Calculated properties

According to DFT-r2SCAN, V5S4 (I4/m) has a V/N of 14 A^3/atom. When it is measured, the volume is 14.47 Å³/atom (diffraction).

At the DFT-HSE06 level, Cs2MnCl6 (Fm-3m) shows an a of 10.45 Å, a ρ of 3.106 g cm⁻³, an average nearest-neighbour interatomic distance of 2.599 Å and a minimum atomic pair distance r_min of 2.282 Å. When it is measured, a = 10.17 Å (K2PtCl6 type, X-ray powder diffraction).

At the r2SCAN+D3(BJ)-ATM level, the (11-20) surface plane of strontium stannate (R-3c) (film thickness 11.5 Å) shows a γ_surf of 1.5 J/m^2.

According to r2SCAN+SOC, the (11-20) surface plane of CsTlZn2Sb2 (P-3m1) (film thickness 6.8 Å) (remark: doubtful: it includes the strain energy of another functional's geometry) has a γ_surf of 0.4 J/m^2.

At the DFT-PBEsol level, ZrRhAs (F-43m) (remark: without LO-TO splitting) shows a top zone-centre optical mode of 229 cm^-1.

According to DFT-PBEsol, the (11-20) surface plane of Ru2Rh2Co3 (R3m) (film thickness 5.2 Å) has a workfunction of 4.6 eV.

According to DFT-PBEsol, BaNi2Ga2 (I4/mmm) (remark: without LO-TO splitting) has a top zone-centre optical mode of 197 cm^-1.

At the BEEF-vdW level, the (110) surface plane of ordered Mg0.2Zn0.8Sc (P4/mmm) (film thickness 9.3 Å) shows a workfunction of 3.8 eV.